First-principles data

Compound & Space group & System & Functional & Cell volume per atom [A^3/atom] & experiment \\
\hline
cubic MnF$_2$ & Pa$\bar{3}$, no. 205 & - & PBE & 12.3 & MnF2 (P42/mnm): volume 13.11 Å³/atom (diffraction) \\
Sr2MgPt3 & R-3m & - & PBE & 21.2 & - \\
LiBO2 & P21 & - & r2SCANh & 9.3 & LiBO2 (P21/c): volume 9.26 Å³/atom (diffraction) \\
monoclinic CaB$_2$O$_4$ & C2/c, no. 15 & - & PBE & 11.4 & CaB2O4 (Pccn): volume 10.35 Å³/atom (diffraction) \\
monoclinic NbS$_3$ & P2$_1$/m, no. 11 & without spin polarization & r2SCAN+rVV10 & 18.6 & - \\
orthorhombic TaFeGe & Amm2, no. 38 & - & r²SCAN & 14.5 & - \\
YPtAs & P63/mmc & no spin & r²SCAN & 20.2 & - \\
LaRhPtGeSi & P4/nmm & - & r²SCAN & 18.5 & - \\
triclinic KHSO$_4$·H$_2$O & P1, no. 1 & - & r2SCAN+rVV10 & 12.6 & - \\
triclinic Ca$_3$Pb$_3$Ir$_2$O$_{12}$ & P1, no. 1 & - & r²SCAN & 13.6 & - \\
rhombohedral K$_3$Cu$_3$P$_2$ & R$\bar{3}$m, no. 166 & - & r²SCAN & 23.1 & volume 23.53 Å³/atom (diffraction) \\
KBeNbO4 & P63 & - & r²SCAN & 15.5 & - \\